Cu2RhIrRe2S8 (#2); DFT-HSE06; mean atomic volume 17.6 A^3/atom
Ti2VFe (#225); DFT-PBEsol; rigidity modulus 65 GPa; Young's modulus 171 GPa
NbMn2 (P63/mmc); r2SCAN+rVV10; theoretical band-gap energy 0.00 eV
Fe5Si3 (Pbam); DFT-r2SCAN; density 6.71 g/cm^3; energy above the convex hull of competing phases 96 meV/atom; cohesive energy Ec 4.82 eV atom⁻¹; DOS at EF 0.52 per eV per atom; vs measured: Fe5Si3 (hexagonal, P63/mcm): density 6.55 g/cm³
GeS5 (#1); r2SCAN+rVV10; density 2.50 g/cm^3; cohesive energy Ec 3.38 eV atom⁻¹
SrIn2RuO6 (#4); DFT-r2SCAN; theoretical band-gap energy 0.35 eV
Nb2Mn3Sn (#194); DFT-PBEsol; rigidity modulus 85 GPa; Young's modulus 221 GPa
Cd3InCr8AsSe3S12 (#1); DFT-r2SCAN; rigidity modulus 34 GPa; Young's modulus 89 GPa
ScHfTi2CoPd11 (#38); DFT-r2SCAN (remark: the magnetic order is undecided); net magnetic moment μ 0.09 μ_B/atom
PtTiTe4 (#164); DFT-r2SCAN; mean atomic volume 28.0 A^3/atom
MgBeS2 (#122); r2SCANh; mean atomic volume 18.1 A^3/atom
MgIrAs2Se6 (P21); r2SCAN+rVV10; density 6.00 g/cm^3; energy above the convex hull of competing phases 66 meV/atom; cohesive energy Ec 3.63 eV atom⁻¹
Lu3InO (#221); DFT-r2SCAN; density 10.92 g/cm^3; energy above the convex hull of competing phases 92 meV/atom; cohesive energy Ec 5.09 eV atom⁻¹; DOS at EF 0.64 per eV per atom
Y2NF3 (P42/mcm); DFT-r2SCAN; net magnetic moment μ 0.00 μ_B/atom
Li2CdGe3 (#156), (10-11) facet; DFT-r2SCAN; surface energy σ 0.47 J/m^2
MoCrRu4ZnAl (P4/mmm), double counting: fixed, bands: pbesol, kelvin: 600; PBEsol+DMFT at 600 K with a fixed double counting; DMFT magnetic-ion character of the band-edge states (lesser of the two edge values, 0 if there is no gap or a broad band defines it) 0.00 %
Na2TeI6 (#70); DFT-HSE06; theoretical Eg (direct) 2.55 eV; theoretical band gap including spin-orbit coupling 2.13 eV
Cu5Co4Se8 (#115); DFT-r2SCAN; mean atomic volume 19.8 A^3/atom
Ge2TcO6 (#1); DFT-HSE06; theoretical band-gap energy 2.63 eV
K4Mg2OsTaO6F6 (#156); r2SCAN+rVV10; mean atomic volume 13.2 A^3/atom
Ni2Pd3 (P4132), j: 0.0, double counting: fixed, bands: pbesol, kelvin: 600; PBEsol+DMFT at 600 K with J = 0 eV and a fixed double counting, paramagnetic; DMFT spectral gap in the paramagnetic state 0.0 eV; m*/m_band (DMFT) 2.31; γ per formula unit (DMFT) 96.3 mJ/(mol K²); maximum persistent local moment μ_loc (one Cartesian component, paramagnetic DMFT) 0.58 μ_B; maximum DMFT instantaneous local moment √⟨m_z²⟩ 1.02 μ_B
CuV2S4 (F-43m); DFT-r2SCAN; mean atomic volume 17.0 A^3/atom
ZnNiFeGaO5 (P-1); r2SCAN+U; mean atomic volume 10.2 A^3/atom
Fe3O4(OH)·2H2O (Cc); r2SCAN+U+rVV10; bulk modulus B 115 GPa
TiPtCu2 (#31); DFT-r2SCAN; mean atomic volume 13.5 A^3/atom
Ca2Cu3Mn3Tc8O24 (Pmmm); r2SCAN+U, by a search for non-collinear orders; total magnetic moment allowing for noncollinear order 1.18 μB per formula unit
IrO3F (#14); r2SCAN+rVV10 (remark: the magnetic order is undecided); net magnetic moment μ 0.18 μ_B/atom
Mg4In14Sb17 (#119); r2SCAN+rVV10; mean atomic volume 33.9 A^3/atom
HfGe2N4 (#164); DFT-r2SCAN; density 7.43 g/cm^3; cohesive energy Ec 5.42 eV atom⁻¹
FeRu (P63/mmc); DFT-r2SCAN; rigidity modulus 104 GPa; Young's modulus 271 GPa
HgC4F6 (#2); rev-vdW-DF2; mean atomic volume 14.6 A^3/atom; vs measured: volume 13.73 Å³/atom (110 K, diffraction)
Ir2Si3S3 (#148); DFT-r2SCAN; bulk modulus B 148 GPa